| Crystal | Space group | Case | Theory | Remark | Result | measured |
|---|---|---|---|---|---|---|
| PbTi2SnO6 | Fm-3m | - | PBEsol | - | mh* (harmonic average over directions) 0.375 mₑ; Voigt–Reuss–Hill shear modulus 95.73 GPa; Hill-averaged Young's modulus 246.0 GPa; elastic constant C11 319.4 GPa; elastic constant C12 126.2 GPa | - |
| Ge9Si | R3m | - | PET-OMat-S (machine-learned potential) | without LO-TO splitting | highest-frequency Γ mode without LO–TO splitting 376 cm⁻¹ | - |
| In2S3 | R-3m | +1.5% biaxial strain in the (0001) plane | PBE+D3(BJ) | - | strain component in the direction normal to (0001) -1.349 % | - |
| AlB3N4 | Imm2 | 1.5 GPa | HSE06@PBE | - | calculated minimum direct energy gap 4.164 eV | - |
| InAlAsSb | R3m | biaxial ε∥ = -3.6%, (0001) plane | PBE | - | lowest zone-center optical phonon frequency (negative if imaginary) 45.01 cm⁻¹ | - |
| TiSSe | - | 2D form | vdW-DF-C09 | - | near-Fermi-level density of states (DOS, window half-width ≈ 0.2 eV) 0.244 states/eV per atom | - |
| VCrCl6 | - | 2D form, isotropic in-plane strain of +3% | PBEsol | - | mean nearest-neighbour distance 2.345 Å; distance between the outermost atomic planes 2.628 Å; shortest Cr–neighbor distance in the first coordination shell 2.342 Å; longest Cr–X distance (X = first-shell neighbor) 2.342 Å | - |
| LiCuO | Cmcm | - | GW (G₀W₀@LDA) | - | calculated energy gap 1.84 eV | - |
| Pt2PdNiGe4 | Pm | 3 GPa | PBE | - | lattice constant a 5.657 Å; unit-cell parameter b 3.633 Å; lattice constant c 6.110 Å; ρ_calc 11.19 g/cm3; mean nearest-neighbour distance 2.456 Å; shortest Ge–neighbor distance in the first coordination shell 2.427 Å | - |
| GeSi3 | P3m1 | biaxial ε∥ = -1%, (10-10) plane | LDA | - | lowest zone-center optical phonon frequency (negative if imaginary) 80.30 cm⁻¹ | - |
| TaWS4 | - | 2D form, uniaxial ε = +4.5% along the shortest lattice translation | PBE | - | lattice constant a 3.420 Å; unit-cell parameter b 5.610 Å; mean nearest-neighbour distance 2.439 Å; distance between the outermost atomic planes 3.097 Å; shortest W–neighbor distance in the first coordination shell 2.414 Å; longest W–X distance (X = first-shell neighbor) 2.462 Å | - |
| MgSc2ZrO6 | P21/c | - | MACE-MPA-0 (machine-learned potential) | without LO-TO splitting | highest-frequency Γ mode without LO–TO splitting 672 cm⁻¹ | - |
| Ge4SnC3 | P3m1 | +1.5% biaxial strain in (0001), no Poisson relaxation | PBE | - | calculated energy gap 0.00 eV | - |
| TiNbAl2 | P4/mmm | - | PW91 | doubtful | average Fermi velocity 3.709 10⁵ m/s | - |
| manganese aluminum (MnAl) | Pm-3m | sheared by +4.5% between the [110] and [001] axes | r2SCAN | doubtful | strain energy 10.82 meV atom⁻¹; stress in shear 5.263 GPa | - |
| Ru4PtCu4Al3 | Cm | biaxial ε∥ = +2%, (001) plane | PBE | - | longest Pt–X distance (X = first-shell neighbor) 2.610 Å; strain component in the direction normal to (001) -2.246 % | - |
| Cu2InAlO4 | R-3m | +2% [0001] uniaxial strain | MACE-MPA-0 (machine-learned potential) | - | V/N 12.4 Å³/atom | - |
| α-Ga4GeO8 | C2/m | - | PBE+D3(BJ) | - | average electron effective mass 0.26 mₑ | - |
| SbRuO3 | R3c | - | PBE | - | near-Fermi-level density of states (DOS, window half-width ≈ 0.2 eV) 0.462 states/eV per atom | - |
| HgZnSSe | R3m | - | PBEsol | doubtful | lattice constant c 19.95 Å | - |
| ideal β-cristobalite germanium oxide | - | - | MACE-MPA-0 (machine-learned potential) | - | E_f -1.69 eV atom⁻¹ | GeO2 (phase not stated): formation enthalpy -538 kJ/mol (298 K) |
| Ge5SiN8 | Pm | biaxial ε∥ = +1%, (100) plane | PET-OMAD-S (machine-learned potential) | - | V/N 12.2 Å³/atom | - |
| ScGaO3 | R32 | -1% biaxial strain in the (0001) plane | PBE | - | V/N 10.9 Å³/atom | - |
| Sc2CuGa8 | P4/mmm | - | PET-OMat-S (machine-learned potential) | - | E_f -0.37 eV atom⁻¹ | - |
| CdCoF4 | Cmmm | ferromagnetically ordered | HSE03 | - | calculated energy gap 3.23 eV | - |
| wurtzite zinc telluride | P6_3mc | - | r2SCAN | - | V/N 28.3 Å³/atom | volume 27.59 Å³/atom (diffraction) |
| hcp Ag | P63/mmc | -1% biaxial strain in the (0001) plane | LDA | doubtful | strain energy 2.586 meV atom⁻¹ | - |
| InGaAl2O6 | R3 | 2 GPa | PBE | - | ΔV/V -1.003 % | - |
| tungsten(IV) selenide (WSe2) | - | 2D form, isotropic in-plane strain of -0.5% | HSE03 | - | EA 3.49 eV | - |
| Cs5Cl3Br2 | Cmmm | +1% [010] uniaxial strain | vdW-DF-cx | - | strain energy 0.315 meV atom⁻¹; stress along the uniaxial loading direction (positive for tension) 0.283 GPa | - |
| Ge3In2O6 | I4/mmm | - | HSE06 | - | calculated minimum direct energy gap 1.760 eV | - |
| IrAl2 | P4/mmm | +3% biaxial strain in (001), no Poisson relaxation | PBE | - | mean nearest-neighbour distance 2.620 Å; shortest Ir–neighbor distance in the first coordination shell 2.620 Å; longest Ir–X distance (X = first-shell neighbor) 2.817 Å | - |